When Fe2Ga (I4/mmm) is calculated with r²SCAN, the K0 is 158 GPa.

We ran r²SCAN on Mn5GeSi2 (Cmcm) and found that its magnetic moment is 1.79 Bohr magnetons per atom.

We ran r2SCAN+U on Ni(IO3)2 (nickel diiodate) (P2_1, No. 4) and found that its shear modulus G is 24 GPa and its elastic modulus (E) is 60 GPa.

We ran r²SCAN on Ba2Zn(BO3)2 (C2/m) and found that its volume per atom is 13.0 Å³/atom. Experiment gives Ba2Zn(BO3)2 (Pca21) a volume of 15.12 Å³/atom (diffraction).

When MgAl2Se4 (I-4, No. 82) is calculated with the study of doping limits (r2SCAN+rVV10, against HSE06's band edges), the EF − EV at the p-type doping limit is 1.09 eV and the n-type doping limit below the conduction band minimum is 0.58 eV.

When ScBeAlC2 (P3m1, No. 156) is calculated with r²SCAN, the shear modulus G is 158 GPa and the elastic modulus (E) is 369 GPa.

When RbTi4N5 (R-3m, No. 166) is calculated with r²SCAN, the D_calc is 5.18 g/cm3, the signed distance to the hull of all other phases (positive above) is 37 meV per atom, the crystal binding energy relative to isolated atoms is 5.91 eV atom⁻¹ and the total density of states (TDOS) at EF is 0.23 per eV per atom.

We ran r2SCAN0 on PtSi23O48 (Cmmm, No. 65) and found that its magnetic moment is 0.00 Bohr magnetons per atom.

We ran BEEF-vdW, on RPBE's structures on the (100) surface of NiPSe (P213) (slab: large) and found that its E_ads of COOH (BEEF-vdW) is -0.49 eV, its E_ads of HCOO (BEEF-vdW) is -0.72 eV and its COOH adsorption energy minus HCOO adsorption energy using the BEEF-vdW functional is 0.24 eV.

When Pb2AcBr2F5 (P4/nmm) is calculated with r2SCAN+rVV10, the D_calc is 8.05 g/cm3, the signed distance to the hull of all other phases (positive above) is 37 meV per atom and the crystal binding energy relative to isolated atoms is 4.69 eV atom⁻¹.

We ran r²SCAN on CaTiAl4 (P4/nmm, No. 129) and found that its volume per atom is 20.9 Å³/atom.

We ran r²SCAN on LiInS2 (I41/amd) and found that its magnetic moment is 0.00 Bohr magnetons per atom.